{"compound": "La2NF2Br", "space_group": "P-6m2", "method": "PET-MAD-S 1.6 (machine-learned potential)", "remark": "without LO-TO splitting", "highest zone-center phonon frequency [cm-1]": 475}
{"compound": "Ga2AlP2Sb", "space_group": "Imm2", "method": "PBE", "mean electron effective mass [m_e]": 0.10}
{"compound": "K2CuAs", "space_group": "#63", "system": "-2.25% (001) biaxial strain", "method": "PBEsol", "mean electron effective mass [m_e]": 0.28}
{"compound": "TaNb", "space_group": "P21/m", "method": "r²SCAN", "density of states within about 0.2 eV of the Fermi level [states/eV per atom]": 1.276, "mean Fermi velocity [10⁵ m/s]": 4.425}
{"compound": "MoNiSi", "space_group": "#216", "method": "r²SCAN", "net magnetic moment [μB/atom]": 0.62}
{"compound": "PtAuNiAl", "space_group": "#47", "system": "9 GPa", "method": "LDA", "remark": "doubtful", "density of states within about 0.2 eV of the Fermi level [states/eV per atom]": 0.222}
{"compound": "α-mercurous molybdate", "system": "uniaxial strain ε = +2.4% along [001]", "method": "r2SCAN+rVV10", "calculated smallest direct gap [eV]": 1.954}
{"compound": "NbSi3CGe3", "space_group": "#160", "method": "r²SCAN", "density of states within about 0.2 eV of the Fermi level [states/eV per atom]": 0.498}
{"compound": "TiSi2O6", "space_group": "C2", "system": "+1.6% uniaxial strain along [010]", "method": "PBEsol", "volume [Å³/atom]": 15.0}
{"compound": "Zr5Bi3Sb", "space_group": "#193", "method": "MACE-MPA-0 (machine-learned potential)", "shear modulus (Hill average) [GPa]": 48.12, "Young's modulus (Hill average) [GPa]": 124.3, "elastic constant C11 [GPa]": 172.4, "elastic constant C12 [GPa]": 73.40, "elastic constant C13 [GPa]": 60.12, "elastic constant C33 [GPa]": 161.5}
{"compound": "Pb3CdTe4", "space_group": "#166", "method": "PBEsol", "formation energy [eV/atom]": -0.34}
{"compound": "LaPd2Ge2", "space_group": "#139", "system": "uniaxial strain ε = +3% along [100]", "method": "SevenNet-0 (machine-learned potential)", "volume [Å³/atom]": 20.1}
{"compound": "half-Heusler titanium cobalt antimonide", "system": "2 GPa", "method": "GW (G₀W₀@PBE)", "calculated band gap [eV]": 1.43}
{"compound": "tin tetrachloride", "space_group": "#13", "method": "PBE+D3(BJ)", "mean distance from the Sn site to its 6 nearest neighbours [Å]": 2.495}
{"compound": "cubic RbCdF3", "space_group": "Pm-3m", "method": "PBE+D3(BJ)", "calculated band gap [eV]": 3.16}
{"compound": "LaSi2", "space_group": "P6/mmm", "method": "r²SCAN", "remark": "doubtful", "mean Fermi velocity [10⁵ m/s]": 5.584}
{"compound": "silica", "space_group": "#119", "system": "+0.75% (100) biaxial strain", "expt.": "unstrained SiO2 (P3121): volume 12.62 Å³/atom (diffraction)", "method": "PET-OMat-S+D3(BJ) (machine-learned potential)", "volume [Å³/atom]": 21.4}
{"compound": "InAlPAs", "space_group": "Pmm2", "system": "-3% biaxial strain in the (001) plane", "method": "PBE", "calculated band gap [eV]": 0.95}
{"compound": "Pb2SO5", "space_group": "#12", "system": "uniaxial strain ε = -3% along [010]", "method": "PBE", "longest distance from Pb to its first shell of neighbours [Å]": 2.800, "mean transverse strain [%]": 0.687}
{"compound": "tin dioxide", "space_group": "#152", "expt.": "SnO2 (rutile, P42/mnm): band gap 3.5 eV", "method": "HSE06", "calculated smallest direct gap [eV]": 3.358}
{"compound": "Ti3NbCo8", "space_group": "R3m", "system": "+3% biaxial strain in the (11-20) plane, other dimensions held", "method": "MACE-MPA-0 (machine-learned potential)", "energy relative to the unstrained cell [meV/atom]": 28.37, "mean in-plane stress, positive in tension [GPa]": 11.22}
{"compound": "MoS2", "system": "sheet, +4.5% biaxial strain in its plane", "method": "HSE06", "calculated band gap [eV]": 1.35}
{"compound": "titanium dioxide", "space_group": "#154", "system": "under biaxial strain of +2.4% in the (11-20) plane, other dimensions fixed", "expt.": "unstrained TiO2 (anatase, I41/amd): band gap 3.2 eV", "method": "HSE06", "calculated band gap [eV]": 4.84}
{"compound": "GeY2S4", "space_group": "#119", "method": "PBE", "volume [Å³/atom]": 23.8}
{"compound": "Y2PF3", "space_group": "#65", "method": "r²SCAN", "remark": "doubtful: two programs disagree under PBEsol", "lowest optical phonon at the zone centre (negative if imaginary) [cm⁻¹]": -42.31}
{"compound": "NbW2Mo", "space_group": "#10", "system": "+2% (001) biaxial strain", "method": "SevenNet-0 (machine-learned potential)", "energy relative to the unstrained cell [meV/atom]": 9.873, "mean in-plane stress, positive in tension [GPa]": 4.837}
{"compound": "Li7NbO6", "space_group": "#146", "system": "+2% (10-10) biaxial strain", "method": "PET-OMAD-S (machine-learned potential)", "volume [Å³/atom]": 9.4}
{"compound": "CsCl-type CoFe", "expt.": "volume 11.66 Å³/atom (diffraction)", "method": "PW91", "volume [Å³/atom]": 11.6}
{"compound": "LaPdGa2", "space_group": "#65", "method": "WC", "density of states within about 0.2 eV of the Fermi level [states/eV per atom]": 0.631}
{"compound": "perovskite KMgF3", "space_group": "Pm-3m", "method": "GW (G₀W₀@PBE)", "calculated band gap [eV]": 11.37}
{"compound": "CuSbCl2I2", "space_group": "P3m1", "method": "LDA", "volume [Å³/atom]": 26.4}
{"compound": "titanium aluminide", "space_group": "#187", "system": "under biaxial strain of +1.6% in the (11-20) plane, other dimensions fixed", "expt.": "unstrained TiAl (P4/mmm): band gap 0 eV (metallic, no gap)", "method": "PBEsol", "calculated band gap [eV]": 0.00}